First-principles data

Q: What does DFT (PBE) give for beta-tellurium trioxide?
A: The lattice constant a is 5.050 Å, the c-axis length is 13.23 Å and the mass per unit volume is 5.988 g/cm³.
Experiment gives TeO3 (R-3c) a = 4.901, c = 13.03 Å (powder X-ray diffraction) and a density of 5.07 g/cm³.

Q: What does DFT (PBEsol) give for rhombohedral mercury titanate (space group R-3c)?
A: The lattice constant a is 5.367 Å, the c-axis length is 13.64 Å, the mass per unit volume is 8.681 g/cm³ and the mean NN distance is 2.026 Å.
Experiment gives it a = 5.378, c = 13.604 Å (X-ray diffraction).

Q: What does DFT (PBEsol) give for orthorhombic WMoIr₂Co₄ (space group Amm2)?
A: The lattice constant a is 4.145 Å, the b-axis lattice constant is 5.266 Å, the c-axis length is 9.054 Å, the mass per unit volume is 15.12 g/cm³, the mean NN distance is 2.538 Å and the distance from iridium to the closest atom in its first coordination shell is 2.539 Å.

Q: What does DFT (PBEsol) give for ZnSiS3 (space group Cc) (-1.5% uniaxial strain along [001])?
A: The lattice constant a is 6.176 Å, the b-axis lattice constant is 11.22 Å, the c-axis length is 5.966 Å, the mass per unit volume is 3.114 g/cm³, the mean NN distance is 2.136 Å and the distance from sulfur to the closest atom in its first coordination shell is 2.048 Å.

Q: What does DFT (r2SCAN) give for orthorhombic Ta₂AsP (space group Imm2) (-1% biaxial strain in the (001) plane)?
A: The lattice constant a is 3.331 Å, the b-axis lattice constant is 3.368 Å, the c-axis length is 11.69 Å, the mass per unit volume is 11.85 g/cm³, the mean NN distance is 2.541 Å and the distance from arsenic to the closest atom in its first coordination shell is 2.587 Å.

Task: estimate the DFT (PBE) result for orthorhombic Cr₂IrB₂ (space group Pnnm).
Answer: lattice constant a 7.197 Å, b-axis lattice constant 9.320 Å and c-axis length 2.902 Å

Q: What does DFT (PBE) give for hexagonal Ti₆BSi₂ (space group P-62m)?
A: The lattice constant a is 6.789 Å, the c-axis length is 3.316 Å, the mass per unit volume is 4.444 g/cm³, the mean NN distance is 2.503 Å, the distance from boron to the closest atom in its first coordination shell is 2.318 Å and the maximum first-shell B–neighbour separation r_max is 2.318 Å.
Experimentally, Ti6BSi2 (P-62m) has a = 6.803, c = 3.337 Å (polycrystal, 295 K, X-ray diffraction).

Q: What does DFT (PBE) give for monoclinic In₄AlGa₃N₇P (space group Pm) (+3% biaxial strain in the (001) plane)?
A: The lattice constant a is 8.375 Å, the b-axis lattice constant is 3.560 Å, the c-axis length is 8.154 Å, the mass per unit volume is 5.640 g/cm³, the mean NN distance is 2.067 Å and the distance from phosphorus to the closest atom in its first coordination shell is 2.296 Å.

Task: estimate the DFT (PBE) result for Pb2FeNbO6 (space group P4/mmm) (+1.2% biaxial strain in the (001) plane) (remark: not the ground state).
Answer: lattice constant a 4.036 Å, c-axis length 8.095 Å, mass per unit volume 8.302 g/cm³, mean NN distance 2.139 Å, distance from lead to the closest atom in its first coordination shell 2.685 Å and maximum first-shell Pb–neighbour separation r_max 3.042 Å
When unstrained PbNb0.5Fe0.5O3 (alloy, rhombohedral perovskite, R3m) is measured, the density is 8.47 g/cm³ (ceramic, 298 K, X-ray density, X-ray diffraction).

Task: estimate the DFT (PBE) result for Mg2Mn6Pt4Si (space group Fd-3m).
Answer: lattice constant a 12.25 Å

Task: estimate the DFT (PBE) result for tetragonal Fe₄CoPtNi₂ (space group P4/mmm).
Answer: lattice constant a 4.287 Å, c-axis length 5.337 Å, mass per unit volume 10.07 g/cm³ and mean NN distance 2.503 Å

Task: estimate the DFT (PBEsol) result for hexagonal V₆As₅P (space group P-62m) (at 3 GPa).
Answer: lattice constant a 5.488 Å, c-axis length 6.479 Å, mass per unit volume 6.987 g/cm³, mean NN distance 2.409 Å, distance from vanadium to the closest atom in its first coordination shell 2.378 Å and maximum first-shell V–neighbour separation r_max 2.484 Å

Q: What does DFT (PBEsol) give for orthorhombic tantalum pentoxide (space group Pmm2) (+1% biaxial strain in the (001) plane)?
A: The lattice constant a is 3.873 Å, the b-axis lattice constant is 7.383 Å, the c-axis length is 6.151 Å, the mass per unit volume is 8.345 g/cm³, the mean NN distance is 1.943 Å and the distance from tantalum to the closest atom in its first coordination shell is 1.926 Å.
Experimentally, unstrained Ta2O5 (phase not stated) has a density of 8.2 g/cm³ (printed as specific gravity).

Task: estimate the DFT (PBEsol) result for tetragonal ditantalum silicide (space group I4/mcm).
Answer: lattice constant a 6.140 Å, c-axis length 5.041 Å, mass per unit volume 13.63 g/cm³ and mean NN distance 2.587 Å
As measured, it has a = 6.157 Å (tetragonal) and a density of 13.54 g/cm³ (X-ray).

Q: What does DFT (PBE) give for pyrochlore gadolinium stannate?
A: The lattice constant a is 10.58 Å, the mass per unit volume is 7.442 g/cm³, the mean NN distance is 2.142 Å, the distance from tin to the closest atom in its first coordination shell is 2.086 Å and the maximum first-shell Sn–neighbour separation r_max is 2.086 Å.
In the lab, it shows a = 10.46 Å (pyrochlore).

Q: What does DFT (PBEsol) give for monoclinic Ta₅Nb (space group P2/m) (-1.2% uniaxial strain along [001])?
A: The lattice constant a is 2.845 Å, the b-axis lattice constant is 4.664 Å, the c-axis length is 7.950 Å, the mass per unit volume is 15.71 g/cm³, the mean NN distance is 2.804 Å and the distance from tantalum to the closest atom in its first coordination shell is 2.801 Å.

Q: What does DFT (r2SCAN) give for monoclinic HgZn₃S₂Se₂ (space group Cm) (+0.75% uniaxial strain along [100])?
A: The lattice constant a is 27.24 Å, the b-axis lattice constant is 3.965 Å, the c-axis length is 6.959 Å, the mass per unit volume is 5.662 g/cm³, the mean NN distance is 2.401 Å and the distance from mercury to the closest atom in its first coordination shell is 2.519 Å.

Task: estimate the PBE+D3(BJ) result for monoclinic WRe₂SnTe₈ (space group Pm).
Answer: lattice constant a 6.265 Å, b-axis lattice constant 3.486 Å, c-axis length 13.96 Å, mass per unit volume 9.245 g/cm³, mean NN distance 2.750 Å and cell angle beta (conventional cell) 93.17 °

Task: estimate the DFT (PBE) result for cubic Al₃InP₄ (space group P-43m) (P-43m order).
Answer: lattice constant a 5.612 Å, mass per unit volume 3.004 g/cm³ and mean NN distance 2.414 Å

Q: What does DFT (PBEsol) give for a two-dimensional crystal of BePS₃?
A: The lattice constant a is 5.661 Å, the mean NN distance is 2.102 Å and the separation of the outermost nuclei along the surface normal is 2.960 Å.

Q: What does DFT (PBEsol) give for tetragonal lutetium niobate (space group P-4m2) (at 4 GPa)?
A: The lattice constant a is 3.518 Å, the c-axis length is 5.251 Å, the mass per unit volume is 8.479 g/cm³ and the mean NN distance is 2.061 Å.

Task: estimate the rev-vdW-DF2 result for trigonal TiPt₄Te₆Se₄ (space group P3m1) (-1.2% biaxial strain in the (0001) plane).
Answer: lattice constant a 3.862 Å, c-axis length 27.34 Å, mass per unit volume 8.978 g/cm³, mean NN distance 2.645 Å, distance from tellurium to the closest atom in its first coordination shell 2.649 Å and maximum first-shell Te–neighbour separation r_max 2.786 Å

Q: What does DFT (PBE) give for HfGa2-type TiAl₂ (at 4 GPa)?
A: The lattice constant a is 3.921 Å, the c-axis length is 24.04 Å, the mass per unit volume is 3.659 g/cm³, the mean NN distance is 2.709 Å and the mean Ti-site bond distance (CN = 12) is 2.804 Å.
As measured, TiAl2 (HfGa2 type, I41/amd) at ambient pressure has a = 3.976, c = 24.36 Å. As measured, TiAl2 (I41/amd) at ambient pressure has a density of 3.512 g/cm³ (X-ray density).

Task: estimate the DFT (PBEsol) result for orthorhombic GeSiO₄ (space group Cmmm) (+1.6% uniaxial strain along [100]).
Answer: lattice constant a 6.159 Å, b-axis lattice constant 6.140 Å, c-axis length 2.770 Å, mass per unit volume 5.222 g/cm³, mean NN distance 1.818 Å and distance from silicon to the closest atom in its first coordination shell 1.792 Å

Q: What does PBE+D3(BJ) give for 2H-tungsten diselenide (+1% uniaxial strain along [1-100])?
A: The lattice constant a is 3.304 Å, the c-axis length is 12.77 Å, the mass per unit volume is 9.459 g/cm³, the mean NN distance is 2.536 Å, the distance from selenium to the closest atom in its first coordination shell is 2.536 Å and the maximum first-shell Se–neighbour separation r_max is 2.543 Å.
As measured, unstrained WSe2 (2H hexagonal, P63/mmc) has a = 3.282, c = 12.96 Å (quoted from earlier work). As measured, unstrained WSe2 (2H, P63/mmc) has a density of 9.35 g/cm³.

Task: estimate the DFT (PBEsol) result for Pt3Cu2Hg3 (space group P4mm) (-0.5% biaxial strain in the (001) plane).
Answer: lattice constant a 4.038 Å, c-axis length 7.938 Å, mass per unit volume 16.86 g/cm³, mean NN distance 2.723 Å, distance from mercury to the closest atom in its first coordination shell 2.807 Å and maximum first-shell Hg–neighbour separation r_max 3.140 Å

Task: estimate the DFT (r2SCAN) result for MoSi2-type Hf₂Cu (space group I4/mmm) (+0.8% biaxial strain in the (001) plane).
Answer: lattice constant a 3.185 Å, c-axis length 11.04 Å, mass per unit volume 12.47 g/cm³, mean NN distance 2.835 Å, distance from copper to the closest atom in its first coordination shell 2.835 Å and maximum first-shell Cu–neighbour separation r_max 3.185 Å
Experiment gives unstrained Hf2Cu (I4/mmm) a = 3.17, c = 11.133 Å (X-ray powder diffraction).

Q: What does DFT (PBEsol) give for orthorhombic ZrTiSi₂ (space group Pmn2₁) (-3% uniaxial strain along [001])?
A: The lattice constant a is 3.721 Å, the b-axis lattice constant is 6.760 Å, the c-axis length is 4.986 Å, the mass per unit volume is 5.170 g/cm³, the mean NN distance is 2.508 Å and the distance from zirconium to the closest atom in its first coordination shell is 2.634 Å.

Q: What does DFT (PBE) give for In3GaN4 (space group P3m1) (-2% biaxial strain in the (0001) plane)?
A: The lattice constant a is 3.423 Å, the c-axis length is 11.52 Å, the mass per unit volume is 6.681 g/cm³, the mean NN distance is 2.081 Å, the distance from nitrogen to the closest atom in its first coordination shell is 1.946 Å and the maximum first-shell N–neighbour separation r_max is 2.197 Å.

Q: What does DFT (r2SCAN) give for fcc titanium?
A: The lattice constant a is 4.111 Å, the mass per unit volume is 4.576 g/cm³, the mean NN distance is 2.907 Å and the minimum Ti–neighbor distance d_min is 2.907 Å.
Experimentally, Ti (fcc, Fm-3m) has a = 4.02 Å (film, nanostructure, nanocrystalline, initial growth stage, ion-beam sputtered). Experimentally, Ti (α (hcp), P63/mmc) has a density of 4.54 g/cm³ (293 K).

Q: What does DFT (r2SCAN) give for zinc-blende GaP (space group F-43m)?
A: The lattice constant a is 5.450 Å, the mass per unit volume is 4.131 g/cm³ and the mean NN distance is 2.360 Å.
Experiment gives it a = 5.451 Å (zincblende, 300 K) and a density of 4.13 g/cm³ (zincblende, 300 K).

Q: What does PBE+U give for Mn6SbFeO12 (space group Cm)?
A: The lattice constant a is 10.71 Å, the b-axis lattice constant is 7.606 Å, the c-axis length is 7.555 Å and the cell angle beta (conventional cell) is 134.1 °.